First-principles data

| crystal | space group | case | method | remark | result | observed |
|---|---|---|---|---|---|---|
| Pb4Sn2S2TeSe3 | C2 | - | r²SCAN | doubtful: the cell and its end members may not have kept one structure | ΔE_mix vs. Imm2 Pb2SnSSe2 and Imm2 Pb2SnSTe2 6.559 meV/atom | - |
| Ti3WAu2 | P4/mmm | - | vdW-DF-cx | - | DOS near E_F (about ±0.2 eV) 1.002 states/eV per atom; spin polarisation of the electronic states near the Fermi level 5.32 % | - |
| Ga2AlPN2 | Imm2 | - | PET-OMAD-S (machine-learned potential) | - | G_VRH 65.69 GPa; isotropic Young's modulus in the Voigt–Reuss–Hill (VRH) scheme 169.7 GPa; Hill-averaged Poisson ratio 0.292; empirical-model Hv 9.919 GPa; polycrystalline P-wave velocity 7.013 km/s; S-wave velocity of the polycrystalline material 3.802 km/s | - |
| PSeCl | P3m1 | - | PET-OMat-S+D3(BJ) (machine-learned potential) | - | G_VRH 15.92 GPa; isotropic Young's modulus in the Voigt–Reuss–Hill (VRH) scheme 39.99 GPa; elastic constant C11 81.67 GPa; elastic constant C12 27.16 GPa; elastic constant C13 8.54 GPa; elastic constant C33 30.19 GPa | - |
| SnPtS2Te2 | P2/m | -3.6% uniaxial strain along [100], other dimensions held | HSE06+D3(BJ) | - | DOS near E_F (about ±0.2 eV) 0.091 states/eV per atom | - |
| TaCu3Zn2 | P4/mmm | - | r²SCAN | - | ρ(300 K) 10 micro-ohm cm | - |
| CaMgSe2 | P4/mmm | - | GGA-PBEsol | - | directionally averaged hole effective mass (harmonic mean) 0.315 m_e; G_VRH 37.53 GPa; isotropic Young's modulus in the Voigt–Reuss–Hill (VRH) scheme 92.47 GPa; elastic constant C11 106.2 GPa; elastic constant C12 41.29 GPa | - |
| Ba2V3O9 | P2_1 | +1.5% uniaxial strain along [001] | r²SCAN | - | net magnetization 0.1 Bohr magnetons per atom | - |
| Ac2SeSBr2 | P-4m2 | - | r²SCAN | - | theoretical direct band gap 3.641 eV | - |
| TiAl (titanium aluminide) | Fd-3m | - | GGA-PBEsol | - | lowest ω_opt(Γ) (< 0 if imaginary) 193.9 cm⁻¹ | - |
| zinc-blende boron phosphide | - | -2% uniaxial strain along [110] | GGA-PBEsol | - | ε(0) 9 | unstrained BP (F-43m): static permittivity = 11 |
| In2AlN2Sb | P3m1 | - | MACE-MPA-0 (machine-learned potential) | doubtful: the cell is unstable against strain in DFT | elastic constant C44 8.36 GPa; Hill-averaged Poisson ratio 0.327; polycrystalline P-wave velocity 3.685 km/s; S-wave velocity of the polycrystalline material 1.867 km/s; Debye temperature derived from elastic moduli 226.3 K | - |
| V3Ir5 | Amm2 | - | r²SCAN | - | formation energy per atom -0.5 eV per atom | - |
| Hg2Mg3S2Te3 | Imm2 | - | GGA-PBEsol | - | lowest ω_opt(Γ) (< 0 if imaginary) 12.49 cm⁻¹ | - |
| Mg4STe2Se | Pm | - | HSE | - | V/N 29 A^3/atom | - |
| VMoGe4 | Cmmm | - | GGA-PBEsol | - | bulk elastic modulus 164 GPa | - |